{"compound": "RbCu2As4", "space_group": "Cmce", "system": "element: Rb", "method": "PBEsol, harmonic", "lowest optical phonon at Γ (negative if imaginary) by PBEsol [cm⁻¹]": 41, "highest phonon at Γ without the LO shift by PBEsol [cm⁻¹]": 269, "lowest phonon among the waves that double the cell (negative if imaginary) by PBEsol [cm⁻¹]": 25, "most imaginary phonon (negative, or 0 if there is none) by PBEsol [cm⁻¹]": 0, "top of the phonon spectrum by PBEsol [cm⁻¹]": 269, "mean phonon frequency by PBEsol [cm⁻¹]": 139}
{"compound": "Tl2SnF6", "space_group": "P-3m1", "method": "r2SCAN", "electronic permittivity by r2SCAN": 2.89}
{"compound": "SrBiRuO6", "space_group": "P-31m", "method": "r2SCAN", "energy of formation [eV/atom]": -1.52}
{"compound": "AcSb2", "space_group": "Cmce", "method": "r²SCAN+rVV10", "energy of formation [eV/atom]": -1.01}
{"compound": "Li2MnSiO4", "space_group": "Cmc21", "method": "PBE", "volume [Å³/atom]": 10.8, "observed": "Li2MnSiO4 (Pmn21): volume = 10.52 Å³/atom (295 K, diffraction)"}
{"compound": "Bi2NiFeO6", "space_group": "P4mm", "method": "r²SCAN+U", "energy of formation [eV/atom]": -1.26}
{"compound": "KNiCuP2", "space_group": "P4/nmm", "method": "r2SCAN", "volume [Å³/atom]": 18.8}
{"compound": "CdNiF5", "space_group": "C2/c", "method": "r²SCAN+U", "volume [Å³/atom]": 13.2}
{"compound": "URuSb", "space_group": "P-62m", "method": "PBE", "energy of formation [eV/atom]": -0.30}
{"compound": "ZrTe3", "space_group": "P21/m", "method": "r²SCAN+rVV10", "energy of formation [eV/atom]": -0.83}
{"compound": "HfNi3B2", "space_group": "P6/mmm", "method": "r2SCAN", "density [g/cm³]": 10.08, "energy above competing phases [meV/atom]": 150, "cohesive energy [eV/atom]": 5.92, "states at Fermi level [per eV per atom]": 0.60}
{"compound": "Cs2AgNbSe4", "space_group": "I-4", "method": "r²SCAN+rVV10", "energy of formation [eV/atom]": -1.02}
{"compound": "V2Re3Ru2Al3", "space_group": "P4/mmm", "method": "r2SCAN", "volume [Å³/atom]": 13.7}
{"compound": "Rb2KInF6", "space_group": "P21/c", "method": "r2SCAN", "energy of formation [eV/atom]": -3.00}
{"compound": "Li2CaNi6Rh3", "space_group": "R-3m", "method": "PBE", "volume [Å³/atom]": 14.3}
{"compound": "I3Br2Cl", "space_group": "Cmcm", "method": "r²SCAN+rVV10", "shear modulus [GPa]": 7, "Young's modulus [GPa]": 18}
{"compound": "smithsonite (ZnCO3)", "method": "r2SCAN", "shear modulus [GPa]": 58, "Young's modulus [GPa]": 152}
{"compound": "Li2NbH7", "space_group": "P21/m", "method": "r2SCAN", "density [g/cm³]": 2.31, "energy above competing phases [meV/atom]": 28, "cohesive energy [eV/atom]": 2.87}
{"compound": "Ba3Sb2B2Se8", "space_group": "C2/m", "method": "r²SCAN+rVV10", "volume [Å³/atom]": 29.0}
{"compound": "Na2Mn(SO4)F2", "space_group": "C2221", "method": "r2SCAN", "net moment [μB/atom]": 0.00}
{"compound": "NaCrOS", "space_group": "I41md", "method": "r2SCAN", "largest atomic moment [μB]": 2.53, "magnetisation [T]": 0.64, "lead of parallel spins over the best other order [meV per magnetic atom]": 6}
{"compound": "Rb3FeCl5", "space_group": "I422", "method": "a study of an altermagnet's splitting in HSE06 (with r²SCAN+U+rVV10's k-mesh correction)", "remark": "from a coarse k-mesh", "mean altermagnetic splitting in HSE06 [eV]": 0.001}
{"compound": "RbLu2AuO4", "space_group": "P-3m1", "method": "HSE06", "calculated least direct gap [eV]": 3.63, "density [g/cm³]": 8.99}
{"compound": "LuFeNi2B2", "space_group": "Cmmm", "method": "r2SCAN", "shear modulus [GPa]": 134.1, "Young's modulus [GPa]": 331}